DFT (PBEsol) gives CsAgRuBr6 (P312) a density of 4.226 g/cm³, a mean distance to the nearest neighbour of 2.623 Å, a lattice constant a of 6.836 Å, a lattice constant c of 7.975 Å and a mean distance from Br to its nearest neighbour of 2.469 Å.

DFT-LDA predicts that the (110) facet of Li-Ti-Fe-Pt compound LiTiFePt (F-43m, no. 216) (6.2 Å thick film) (remark: doubtful: it includes the strain energy of another functional's geometry) has a surface energy of 2.13 J/m2.

r²SCAN+D3(BJ)-ATM+SOC predicts that tin incorporated on the silicon sublattice (SnSi) (9-fold site) in BaRh6Si4 (barium rhodium silicide) (P-6m2, no. 187) (with 25% tin) has a density of states within about 0.4 eV of the Fermi level of 0.364 states/eV per atom.

SCAN+rVV10 gives an atomically thin sheet of Bi2Sb4STe8 (Cm, no. 8) (N = 2 layers) a calculated smallest direct gap of 0.501 eV.

DD-r²SCANH gives rhodium incorporated on the yttrium sublattice (RhY) in M-yttrium tantalate (1 in every 4 substituted) a calculated widest gap near the Fermi level of 4.080 eV and a calculated gap between filled and empty levels of 4.080 eV. When undoped YTaO4 (C2/c) is measured, the optical gap is 5.0 eV (single crystal, absorption edge from Tauc plots of polarized transmittance).

r2SCAN meta-GGA predicts that a neutral Si-on-Al antisite in KAlSiO4 (I-4) (28-atom cell) has a mean outward shift of the defect site's first shell of neighbours of -0.123 Å and a largest shift of a host atom of 0.189 Å.

DFT (PBEsol) predicts that a neutral strontium vacancy (VSr) in Sr-Ca-Au-Ga compound Sr2CaAu4Ga3 (P-4m2, no. 115) (30-atom supercell, referenced to the pure elements) has a formation energy of 2.81 eV.

r2SCAN meta-GGA gives the Co-Ni-Cu-Al compound CoNi2Cu3Al6 (Cmmm, no. 65) (remark: doubtful: it includes the strain energy of another functional's geometry) a formation energy of -0.46 eV/atom.

OFR2 gives tin incorporated on the aluminum sublattice (SnAl) in yttrium orthoaluminate perovskite (1 in every 8 substituted) a net spin moment of the cell of 1 μB and a largest spin moment on one atom of 0.383 μB.

r²SCAN+rVV10 predicts that Mn2Ga2S5 (manganese gallium sulfide) (P-3m1, no. 164) (remark: not the ground state) has a lattice constant a of 3.683 Å and a lattice constant c of 15.26 Å. Experimentally, it has a = 3.72, c = 15.24 Å (trigonal, single crystal).

r2SCAN meta-GGA predicts that a neutral native lanthanum interstitial (La_{i}) in LaRuIrP2 (lanthanum ruthenium iridium phosphide) (P4/nmm, no. 129) (supercell of 30 atoms) has a largest shift of a host atom of 1.273 Å.

r²SCAN+rVV10 predicts that a neutral nickel vacancy (VNi) in Rh2NiInC (rhodium nickel indium carbide) (P4/mmm, no. 123) (30-atom supercell, referenced to the pure elements) has a formation energy of 0.55 eV.

DFT (PBEsol) gives YCu2O4 (I41/a) a volume of 10.7 Å³/atom.

r²SCAN+rVV10 gives Br substituting for S (next to 1 Cu and 3 Ti) in Cu2CoTi3S8 (R-3m) (1 in 16) (remark: doubtful: it includes the strain energy of another functional's geometry) a substitution energy of 0.24 eV.

HSE06 hybrid DFT predicts that iron incorporated on the aluminum sublattice (FeAl) (next to 8 Al and 4 W) in W-Pt-Cu-Al compound W4PtCuAl10 (I4/mmm, no. 139) (with 10% iron) has a density of states within about 0.4 eV of the Fermi level of 0.267 states/eV per atom, a spin polarisation near the Fermi level of -23.72 %, a net spin moment of the cell of 5.072 μB and a largest spin moment on one atom of 3.406 μB.

r2SCAN meta-GGA gives a neutral hafnium vacancy (VHf) (13-fold site) in Hf-Pt-In compound Hf6PtIn2 (P-62m, no. 189) (supercell of 27 atoms) a density of states within about 0.4 eV of the Fermi level of 0.766 states/eV per atom.

r²SCAN+D3(BJ)+SOC predicts that a neutral S vacancy (site 3 of 3) in Mo2S3Te (P2/m) (24-atom cell, from the pure elements) has a formation energy of 3.34 eV.

r²SCAN+D3(BJ) predicts that Na substituting for Ga in β-GaS (P63/mmc) (1 in 16) has a lattice constant a of 3.616 Å, a lattice constant c of 15.30 Å, a mean distance from the doped site to its 4 nearest neighbours of 2.759 Å and a change in volume per atom of 0.716 %.

optPBE-vdW gives the (010) facet of double perovskite LiLa2SbO6 (8.6 Å thick film) a calculated band gap of 2.41 eV.

r2SCAN meta-GGA gives the (010) facet of Zr2Ta3Si4 (zirconium tantalum silicide) (P2_1/c, no. 14) (3.4 Å thick film) a mean distance to the nearest neighbour of 2.533 Å, a distance between the film's outermost nuclei of 2.629 Å and a shortest distance between two atoms of 2.354 Å.

DFT-LDA predicts that the (110) facet of neptunium monoselenide (Fm-3m, no. 225) (10.1 Å thick film) has a density of states within about 0.2 eV of the Fermi level of 4.340 states/eV per atom, a spin polarisation near the Fermi level of 85.76 % and a largest spin moment on one atom of 4.142 μB.

TASK predicts that the (110) surface of MgAgP (F-43m) (8.6 Å film) has a calculated smallest direct gap of 1.192 eV.

DFT (PBEsol) predicts that Sr4SbAsBr2 (I-4m2, no. 119) has a formation energy of -1.59 eV/atom.

r2SCAN meta-GGA gives the Ir-Co-Al compound Ir2CoAl (P3m1, no. 156) (remark: doubtful) a lowest optical phonon at the zone centre (negative if imaginary) of 77.42 cm⁻¹.